compound & symmetry & lab value & functional & volume [Å³/atom] \\
\hline
F6LiMn2 & Pc, monoclinic & - & r²SCAN+U & 11.9 \\
AuI4Rb & P21/c, monoclinic & - & optB86b-vdW & 40.2 \\
BaIr2SnGe & P4/nmm & - & r²SCAN & 22.7 \\
Fe2O3 & C2, monoclinic & Fe2O3 (R-3c): volume 10.04 Å³/atom (diffraction) & r²SCAN+U & 10.9 \\
CoLiSSe & I212121, orthorhombic & - & r²SCAN & 20.2 \\
Cd2Ga2Sm & I4/mmm, tetragonal & - & r²SCAN & 21.4 \\
BaBi2F8 & C2/m, monoclinic & - & HSE06 & 15.4 \\
BeF4V & Cmcm, orthorhombic & - & r²SCAN+U & 11.4 \\
BaFe2O4 & P6322 & BaFe2O4 (Cmc21): volume 15.47 Å³/atom (diffraction) & HSE06 & 16.3 \\
TlSe-type STl & - & volume 25.76 Å³/atom (diffraction) & r²SCAN & 26.8 \\
Cl2K3Rb3Se4 & P-62m, hexagonal & - & HSEsol & 35.6 \\
B2O9SrTa2 & R32, rhombohedral & - & r²SCAN & 12.0 \\
Au3Tm & Pmmn, orthorhombic & volume 18.83 Å³/atom (diffraction) & r²SCAN & 19.2 \\
Au2CsCuS2 & C2/m, monoclinic & - & r²SCAN+rVV10 & 27.1 \\
AlLaPt & I41md, tetragonal & - & r²SCAN & 23.7 \\
I3N2NaSr4 & R-3m, rhombohedral & - & r²SCAN & 27.9 \\